compound & space group & system & functional & remark & result & measured \\
\hline
Mo6TaNb2 & C2/m & uniaxial strain ε = -3% along [100] & DFT-r2SCAN & - & electronic density of states near the Fermi level (within about 0.2 eV) 0.482 states/eV per atom; E(ε) − E(0) 11.96 meV per atom; uniaxial normal stress (compression negative) -7.889 GPa & - \\
Zr3Ti2VPd2 & C2 & - & PBEsol+DMFT & - & largest lasting magnetic moment of any d shell in the paramagnetic regime 1.139 Bohr magnetons; maximum equal-time d-shell moment 2.262 Bohr magnetons; mass enhancement factor 1.396 & - \\
Ta2BaAs2O11 & R-3m & sheared by +4.5% between the [1-100] and [11-20] axes & DFT-PBEsol & doubtful & directional harmonic mean hole mass ⟨1/mh*⟩⁻¹ 1.502 m₀ & - \\
Al5Cu2NiCo2 & Cm & - & SevenNet-l3i5 (machine-learned potential) & without LO-TO splitting & ω_max(Γ) 410 1/cm & - \\
PtSnSSe3 & Pm & - & r2SCAN+rVV10 & - & lattice parameter a 5.723 Å; lattice parameter b 3.734 Å; c 6.439 Å; ρ 7.035 g/cm^3; average nearest-neighbor distance ⟨dNN⟩ 2.498 Å; angle β between the conventional lattice vectors a and c 91.48 degrees & - \\
Al8Ru2Ni3Rh3 & P4/mmm & ordering with P4/mmm symmetry, 50% of pairs unlike & PET-OMat-S (machine-learned potential) & - & ΔHf -0.83 eV per atom & - \\
TiVO4 & I41md & +2% uniaxial strain along [100] & DFT-PBEsol & - & magnetic moment per atom 0.17 μ_B/atom & - \\
C14H8S2 & P21/c & - & HSE06+D3(BJ) & doubtful & directional harmonic mean hole mass ⟨1/mh*⟩⁻¹ 2.694 m₀ & - \\
L12 PtFe3 & - & - & PET-OMat-S (machine-learned potential) & - & cell volume per atom 13.1 Å³/atom & volume = 12.97 Å³/atom (diffraction) \\
La2AgHg & Fm-3m & - & DFT-HSE06 & - & incompressibility 53 GPa & - \\
PbSnIn2Ag8Sb4 & Cmmm & - & DFT-HSE06 & - & cell volume per atom 23.5 Å³/atom & - \\
HfY2O5 & Cmcm & (001) in-plane biaxial strain of +1.2% & DFT-r2SCAN & - & cell volume per atom 15.7 Å³/atom & - \\
RhSc & P4/mmm & - & DFT-HSE06 & - & incompressibility 153 GPa & - \\
MnF3 & C2/c & spins parallel & DFT-PBEsol & - & electronic density of states near the Fermi level (within about 0.4 eV) 0.144 states/eV per atom; degree of spin polarisation around EF 99.61 %; maximum local spin moment 3.707 Bohr magnetons & MnF3 (monoclinic, C2/c): ordered moment = 4 μB (for Mn, neutron diffraction) \\
BiGaRbH & P3m1 & - & MACE-MPA-0 (machine-learned potential) & - & incompressibility 21 GPa & - \\
Ge2CdBi2 & I4/mmm & - & DFT-PBEsol & - & ρ 9.032 g/cm^3; average nearest-neighbor distance ⟨dNN⟩ 2.982 Å; lattice parameter a 3.776 Å; c 17.43 Å; average distance from the Ge site to its 4 nearest neighbors 2.670 Å & - \\
Al2Fe7 & P-3m1 & P = 5 GPa & OFR2 & - & electronic density of states near the Fermi level (within about 0.2 eV) 0.723 states/eV per atom; degree of spin polarisation around EF -20.28 %; maximum local spin moment 2.300 Bohr magnetons & - \\
W3Ag & Fm-3m & - & DFT (LDA) & - & electronic density of states near the Fermi level (within about 0.2 eV) 1.159 states/eV per atom & - \\
NiLaO6Br & P312 & parallel spin configuration & DFT-r2SCAN & - & theoretical band gap 0.99 eV & - \\
Cu7V & Fm-3m & - & PBEsol+DMFT & - & largest lasting magnetic moment of any d shell in the paramagnetic regime 2.913 Bohr magnetons; maximum equal-time d-shell moment 3.204 Bohr magnetons & - \\
ordered CuGa0.5Al0.5O2 & P-3m1 & - & DFT-PBEsol & without LO-TO splitting & ω_max(Γ) 775 1/cm & - \\
Co6VGe & P4/mmm & (001) in-plane biaxial strain of -1.5% & DFT (LDA) & - & electronic density of states near the Fermi level (within about 0.2 eV) 1.422 states/eV per atom; degree of spin polarisation around EF -14.70 %; maximum local spin moment 1.115 Bohr magnetons & - \\
PtRbCsH4 & I-4m2 & uniaxial strain ε = -1% along [100] & PET-OMAD-S (machine-learned potential) & - & E(ε) − E(0) 0.076 meV per atom; uniaxial normal stress (compression negative) -0.119 GPa & - \\
Th4N2Sb2SO & C222 & in the Th4N2Bi2SO lattice & DFT-HSE06 & - & theoretical band gap 0.81 eV & - \\